First-principles data

## SiC (space group P-6m2)
GGA-PBEsol results
crystallographic density Dx: 3.720 g/cm3
mean nearest-neighbour (NN) spacing: 2.081 angstrom
lattice parameter a: 2.839 angstrom
unit-cell parameter c: 2.564 angstrom
shortest Si–X distance (X any atom): 2.081 angstrom
experimental value: SiC (4-layer polytype, P63mc): density = 3.21 g/cm³ (ceramic, sintered, mixed 4H/6H, powder with 0.6 wt% O)

## CsRbAl2Cl6 (space group F-43m)
r²SCAN results
crystallographic density Dx: 2.832 g/cm3
mean nearest-neighbour (NN) spacing: 2.667 angstrom
lattice parameter a: 10.44 angstrom
average distance from the Al site to its 6 nearest neighbors: 2.610 angstrom

## LiNbS3 (space group R3c), at 16 GPa
GGA-PBEsol results
crystallographic density Dx: 4.192 g/cm3
mean nearest-neighbour (NN) spacing: 2.294 angstrom
shortest Nb–X distance (X any atom): 2.313 angstrom

## In2B3As2Sb3 (space group Cm)
GGA-PBEsol results
crystallographic density Dx: 6.345 g/cm3
mean nearest-neighbour (NN) spacing: 2.285 angstrom
lattice parameter a: 12.01 angstrom
b lattice parameter: 3.397 angstrom
unit-cell parameter c: 11.17 angstrom
conventional-cell β: 116.8 °

## SrTiO3 (space group P4mm)
GGA-PBEsol results
crystallographic density Dx: 5.146 g/cm3
mean nearest-neighbour (NN) spacing: 2.078 angstrom
lattice parameter a: 3.893 angstrom
unit-cell parameter c: 3.906 angstrom
average distance from the Sr site to its 8 nearest neighbors: 2.734 angstrom
experimental value: SrTiO3 (perovskite, Pm-3m): density = 5.12 g/cm³ (from unit-cell volume)

## Sn3N4 (space group I-43d)
GGA-PBEsol results
crystallographic density Dx: 6.688 g/cm3
mean nearest-neighbour (NN) spacing: 2.059 angstrom
lattice parameter a: 7.425 angstrom
shortest Sn–X distance (X any atom): 2.059 angstrom
experimental value: Sn3N4 (γ, spinel, Fd-3m): density = 7.42 g/cm³

## Cs2GeCl6 (space group Fm-3m)
r²SCAN results
crystallographic density Dx: 3.329 g/cm3
mean nearest-neighbour (NN) spacing: 2.614 angstrom
lattice parameter a: 10.32 angstrom
average distance from the Ge site to its 6 nearest neighbors: 2.316 angstrom
experimental value: density = 3.45 g/cm³ ((NH4)2PtCl6 type, single crystal), a = 10.21 Å

## B2 AuCd (space group Pm-3m)
GGA-PBEsol results
remark: doubtful
crystallographic density Dx: 14.06 g/cm3
experimental value: AuCd (trigonal, P31m): density = 14.02 g/cm³ (298 K, X-ray density, X-ray diffraction)

## RbSbF6 (space group R-3)
r²SCAN results
crystallographic density Dx: 4.136 g/cm3
mean nearest-neighbour (NN) spacing: 2.028 angstrom
lattice parameter a: 7.616 angstrom
unit-cell parameter c: 7.703 angstrom
average distance from the Sb site to its 6 nearest neighbors: 1.896 angstrom
experimental value: a = 7.67 Å (single crystal, single-crystal X-ray diffraction)

## Lu4As3P (space group Pm-3m)
GGA-PBEsol results
crystallographic density Dx: 9.209 g/cm3
mean nearest-neighbour (NN) spacing: 2.782 angstrom
lattice parameter a: 5.565 angstrom
average distance from the As site to its 6 nearest neighbors: 2.782 angstrom

## Lu3Pt2PdBi3 (space group Imm2)
GGA-PBEsol results
crystallographic density Dx: 12.91 g/cm3
mean nearest-neighbour (NN) spacing: 2.828 angstrom
lattice parameter a: 4.642 angstrom
b lattice parameter: 13.92 angstrom
unit-cell parameter c: 6.563 angstrom
average distance from the Pd site to its 8 nearest neighbors: 2.840 angstrom

## orthorhombic LaTiO3 (space group Pnma)
GGA-PBE results
crystallographic density Dx: 6.234 g/cm3
mean nearest-neighbour (NN) spacing: 2.113 angstrom
lattice parameter a: 5.663 angstrom
b lattice parameter: 7.923 angstrom
unit-cell parameter c: 5.575 angstrom
average distance from the Ti site to its 6 nearest neighbors: 2.027 angstrom
experimental value: a = 5.633, b = 5.617, c = 7.915 Å (orthorhombic perovskite, 300 K, Pbnm setting, x-ray diffraction, on the paper's own axes)

## Sc4GaN5 (space group C2/m)
GGA-PBEsol results
crystallographic density Dx: 4.877 g/cm3
mean nearest-neighbour (NN) spacing: 2.197 angstrom
lattice parameter a: 10.35 angstrom
b lattice parameter: 3.135 angstrom
unit-cell parameter c: 7.655 angstrom
conventional-cell β: 118.8 °

## NaMgAs (space group P63/mmc)
GGA-PBE results
crystallographic density Dx: 2.921 g/cm3
mean nearest-neighbour (NN) spacing: 2.824 angstrom
lattice parameter a: 4.508 angstrom
unit-cell parameter c: 7.895 angstrom
average distance from the Mg site to its 3 nearest neighbors: 2.603 angstrom

## Mg4Zn3O7 (space group C2/m), C2/m order with 48% unlike pairs
GGA-PBEsol results
crystallographic density Dx: 5.053 g/cm3
mean nearest-neighbour (NN) spacing: 2.105 angstrom
lattice parameter a: 13.04 angstrom
b lattice parameter: 3.000 angstrom
unit-cell parameter c: 7.349 angstrom
conventional-cell β: 112.1 °

## Al3InP4 (space group Pm-3m)
GGA-PBEsol results
crystallographic density Dx: 3.861 g/cm3
mean nearest-neighbour (NN) spacing: 2.581 angstrom
lattice parameter a: 5.161 angstrom
average distance from the P site to its 6 nearest neighbors: 2.581 angstrom

## Cr2NbN3 (space group Immm)
GGA-PBEsol results
crystallographic density Dx: 7.182 g/cm3
mean nearest-neighbour (NN) spacing: 2.038 angstrom
lattice parameter a: 3.010 angstrom
b lattice parameter: 4.191 angstrom
unit-cell parameter c: 8.757 angstrom
average distance from the Cr site to its 6 nearest neighbors: 2.071 angstrom

## VNb2WC4 (space group Pmm2)
GGA-PBEsol results
crystallographic density Dx: 9.260 g/cm3
mean nearest-neighbour (NN) spacing: 2.187 angstrom
lattice parameter a: 2.812 angstrom
b lattice parameter: 2.938 angstrom
unit-cell parameter c: 10.17 angstrom
average distance from the V site to its 6 nearest neighbors: 2.157 angstrom

## SnSiO4 (space group P21/c)
GGA-PBE results
crystallographic density Dx: 5.757 g/cm3
mean nearest-neighbour (NN) spacing: 1.831 angstrom
lattice parameter a: 5.331 angstrom
b lattice parameter: 4.600 angstrom
unit-cell parameter c: 5.348 angstrom
conventional-cell β: 112.0 °

## NiAgAl2 (space group R-3m)
GGA-PBEsol results
crystallographic density Dx: 6.464 g/cm3
mean nearest-neighbour (NN) spacing: 2.547 angstrom
lattice parameter a: 2.809 angstrom
unit-cell parameter c: 24.87 angstrom
average distance from the Al site to its 12 nearest neighbors: 2.722 angstrom

## Ti3CrW2N6 (space group P-6)
GGA-PBEsol results
crystallographic density Dx: 8.918 g/cm3
mean nearest-neighbour (NN) spacing: 1.992 angstrom
lattice parameter a: 5.003 angstrom
unit-cell parameter c: 5.560 angstrom
average distance from the W site to its 6 nearest neighbors: 2.086 angstrom

## L12 Pt3Mn (space group Pm-3m)
GGA-PBE results
crystallographic density Dx: 17.58 g/cm3
mean nearest-neighbour (NN) spacing: 2.776 angstrom
lattice parameter a: 3.925 angstrom
average distance from the Pt site to its 12 nearest neighbors: 2.776 angstrom
experimental value: a = 3.89 Å

## Y2Sc3InAs6 (space group Cm)
GGA-PBE results
crystallographic density Dx: 5.352 g/cm3
mean nearest-neighbour (NN) spacing: 2.789 angstrom
lattice parameter a: 17.49 angstrom
b lattice parameter: 3.999 angstrom
unit-cell parameter c: 7.988 angstrom
conventional-cell β: 103.1 °

## GaIn3O6 (space group R-3)
GGA-PBE results
crystallographic density Dx: 6.553 g/cm3
mean nearest-neighbour (NN) spacing: 2.075 angstrom
lattice parameter a: 5.435 angstrom
unit-cell parameter c: 15.16 angstrom
average distance from the In site to its 6 nearest neighbors: 2.229 angstrom

## CdMnTe2 (space group R3m), at 1.5 GPa
GGA-PBEsol results
crystallographic density Dx: 5.620 g/cm3
mean nearest-neighbour (NN) spacing: 2.694 angstrom
shortest Cd–X distance (X any atom): 2.776 angstrom

## Ga5AlBi6 (space group P3m1)
GGA-PBEsol results
crystallographic density Dx: 7.104 g/cm3
mean nearest-neighbour (NN) spacing: 2.738 angstrom
lattice parameter a: 4.472 angstrom
unit-cell parameter c: 21.99 angstrom
average distance from the Bi site to its 4 nearest neighbors: 2.742 angstrom

## B2NSb (space group P-6m2)
rev-vdW-DF2 results
crystallographic density Dx: 4.183 g/cm3
mean nearest-neighbour (NN) spacing: 1.934 angstrom
lattice parameter a: 3.350 angstrom
average distance from the Sb site to its 3 nearest neighbors: 1.934 angstrom

## V2NbCN2 (space group Pm)
r²SCAN results
crystallographic density Dx: 6.306 g/cm3
mean nearest-neighbour (NN) spacing: 1.966 angstrom
lattice parameter a: 4.998 angstrom
b lattice parameter: 2.805 angstrom
unit-cell parameter c: 5.069 angstrom
conventional-cell β: 119.5 °

## WZrO4 (space group P4/mmm)
GGA-PBEsol results
crystallographic density Dx: 9.127 g/cm3
mean nearest-neighbour (NN) spacing: 2.134 angstrom
lattice parameter a: 3.552 angstrom
unit-cell parameter c: 4.891 angstrom
average distance from the Zr site to its 4 nearest neighbors: 2.191 angstrom

## Pt8In2P (space group P4/mmm)
GGA-PBE results
crystallographic density Dx: 16.86 g/cm3
mean nearest-neighbour (NN) spacing: 2.662 angstrom
lattice parameter a: 4.004 angstrom
unit-cell parameter c: 11.19 angstrom
average distance from the P site to its 8 nearest neighbors: 2.460 angstrom
experimental value: a = 3.95, c = 11.02 Å (tetragonal)

## NiSb (space group F-43m)
GGA-PBE results
crystallographic density Dx: 6.474 g/cm3
mean nearest-neighbour (NN) spacing: 2.468 angstrom
lattice parameter a: 5.699 angstrom
shortest Ni–X distance (X any atom): 2.468 angstrom
experimental value: NiSb (hexagonal, P63/mmc): density = 8.23 g/cm³

## In3PAsSb (space group P3m1)
GGA-PBEsol results
crystallographic density Dx: 5.397 g/cm3
mean nearest-neighbour (NN) spacing: 2.623 angstrom
lattice parameter a: 4.356 angstrom
unit-cell parameter c: 10.71 angstrom
average distance from the In site to its 4 nearest neighbors: 2.674 angstrom